DFT results

| Compound | Space group | Case | Theory | Calculated band gap [eV] | measured |
|---|---|---|---|---|---|
| zinc-blende SiGe | F-43m | - | HSE06@PBE | 1.09 | Si0.5Ge0.5 (alloy, amorphous): optical gap = 1.45 eV (film, hydrogenated a-Si,Ge:H, about 50 at.% Ge, glow discharge, Tauc plot) |
| Rb2Sb2Al2O7 | P-3m1 | - | DFT (r2SCAN) | 3.95 | - |
| Sb2Se2Te | R3m | 2D slab, thickness of 2 layers | DFT (PBE) | 0.37 | - |
| AlSb(110) | F-43m | 13.1 Å thick | DFT (LDA) | 0.61 | bulk AlSb (F-43m): band gap = 1.63 eV (300 K, bulk) |
| SnSiO4 | Cmmm | (010) surface, 12.9 Å film | rev-vdW-DF2 | 1.61 | - |
| In4GaPAs4(100) | I-4m2 | 6.3 Å thick | hybrid DFT (HSE06) | 0.88 | - |
| PbZnSe2 | R3m | - | HSE03 | 0.91 | - |
| S phase (MgCuAl2) | - | (001)-oriented surface, 14.1 Å thick | WC | 0.00 | - |
| ScInAlN3 | Imm2 | - | hybrid DFT (HSE06) | 3.06 | - |
| Ag2AlGaAs2I2(100) | C2 | 9.2 Å thick | HSE06@PBE | 1.17 | - |
| Na4OBr2(001) | I4/mmm | 21.8 Å thick | DFT (PBE) | 2.15 | - |
| hexagonal GaN | - | - | DFT (PBEsol) | 1.68 | band gap = 3.4 eV (bulk) |
| Al2PAs | Cm | - | hybrid DFT (HSE06) | 2.09 | - |
| Sr2HfRuO6 | I4/m | (100) surface, 11.4 Å film | DFT (PBE) | 0.00 | - |
| Mg2ZnO3 | Immm | - | hybrid DFT (HSE06) | 4.46 | - |
| WPtNi(010) | Imm2 | 7.5 Å thick | DFT (PBEsol) | 0.00 | - |
| Ge2Sn | P-3m1 | (11-20) surface, 8.6 Å film, hydrogen-capped | DFT (r2SCAN) | 0.83 | - |
| In2GaAl3N6 | Cm | - | DFT (r2SCAN) | 2.07 | - |
| Mg2HfZrTi2O10 | Cm | - | r2SCANh | 4.36 | - |
| monoclinic NaOH | P21/m | (010) surface, 6.7 Å film | DFT (r2SCAN) | 3.29 | - |
| ZrGe3O8 | P2/m | - | GW (G₀W₀@PBEsol) | 3.22 | - |
| Cs4Au7Sn2 | R-3m | - | DFT (r2SCAN) | 0.00 | - |
| RhCo | R-3m | - | DFT (PBE) | 0.00 | - |
| HfSSe | P3m1 | - | PBE+D3(BJ) | 0.54 | - |
| MgZn3Te4 | P-43m | - | PBE+D3 | 1.46 | MgZn3Te4 (alloy, F-43m): band gap = 2.4 eV (UV-vis-NIR transmittance) |
| CaIn2P2 | P63/mmc | - | HSE06@PBE | 1.18 | - |
| BaPtSi(001) | P2_13 | 13.3 Å thick | DFT (PBEsol) | 0.00 | - |
| CuCrSe2(11-20) | R3m | 5.5 Å thick | DFT (PBE) | 0.00 | - |
| orthorhombic PdSi(001) | - | 9.3 Å thick | WC | 0.00 | bulk PdSi (B31, Pnma): band gap = 0 eV (a metal, no gap) |
| ferroelectric orthorhombic ZrO2 | - | - | r2SCAN+D3(BJ)-ATM | 4.41 | ZrO2 (P21/c): band gap = 5.5 eV |
| BSb | F-43m | - | GW (G₀W₀@PBE) | 1.02 | - |
| GaAl3B2As6 | P1 | - | RPBE | 0.66 | - |